Simulation summary

Formula, Symmetry, Method, Volume per atom [A^3/atom], experiment
CuGaGeTe₄, No. 82, HSE, 30.2, -
TiTaReOs, No. 216, HSE, 15.4, -
MgPdO₃, No. 12, r2SCAN+rVV10, 11.2, -
ScGa₃O₃N₂, No. 194, HSE, 11.2, -
HfTaWB₂, No. 127, GGA-PBEsol, 12.5, -
beta′-MoO₃, -, r²SCAN, 13.4, volume 13.18 Å³/atom (diffraction)
ScPd2Ge, Fm-3m, GGA-PBEsol, 15.7, -
Fe4CoAlSi4, R3m, r²SCAN, 10.3, -
ThSn₂N, No. 129, r2SCAN+rVV10, 23.5, -
Ca₂Ge₃O₈, No. 166, r²SCAN, 11.7, -
CoO(OH), No. 62, r2SCAN+rVV10, 7.7, CoO(OH) (P63/mmc): volume 7.77 Å³/atom (diffraction)
Mo₈BS₁₆Cl₃, No. 155, r2SCAN+rVV10, 19.9, -
GeSb, C2/m, r2SCAN+rVV10, 28.2, -
Ba₃Hf₄Ta₄O₂₁, No. 158, r²SCAN, 14.2, -
Sr₂B₆O₁₁, No. 13, r2SCAN+rVV10, 13.7, -
Tc₆NiSn, No. 187, GGA-PBEsol, 14.2, -
CaMg₂Sb₂, No. 164, HSE, 28.4, volume 28.51 Å³/atom (diffraction)
(SF₃)(BF₄), No. 156, rev-vdW-DF2, 15.2, (SF3)(BF4) (Pnma): volume 13.77 Å³/atom (diffraction)
InGaTeO₆, No. 102, HSE, 11.3, -
Sc₅Si₂S₃, No. 59, r²SCAN, 17.9, -
Mg₃GaN, No. 221, GGA-PBEsol, 15.5, -
RuIrBe₂GaGe, No. 99, r²SCAN, 12.1, -
Ta₃WN₄, No. 187, r²SCAN, 10.6, -
ordered Zr₀.₈Ti₀.₂O, No. 157, r2SCAN+U, 12.4, -